Calculated properties

HISS predicts that In₃AlP₃As (space group Cm, no. 8) (lattice fixed to that of In₃AlP₃Sb) has a computed minimum direct energy gap of 1.679 eV. DSH predicts that Mg₅SSe₄ (space group Immm, no. 71) has a computed minimum direct energy gap of 3.072 eV. GW (G₀W₀@PBE) gives NaIO₃ (space group R3m, no. 160) a computed minimum direct energy gap of 4.112 eV. LDA gives AgAl3As2Te2 (space group P-4m2) a computed minimum direct energy gap of 0.822 eV. HSE gives 2H-AlP (biaxially strained by +1% in the (0001) plane) a computed minimum direct energy gap of 3.127 eV. In experiments on unstrained AlP (F-43m), the smallest direct gap is 3.62 eV (experimental value from Madelung's handbook). LDA gives Ca₂OTe (space group I-42d, no. 122) (lattice fixed to that of Cd₂OTe) a computed minimum direct energy gap of 2.213 eV. DD-r2SCANH predicts that NaScSTe (space group Cc) has a computed minimum direct energy gap of 3.024 eV. HSE gives SnSi4 (space group C2/m) a computed minimum direct energy gap of 0.999 eV.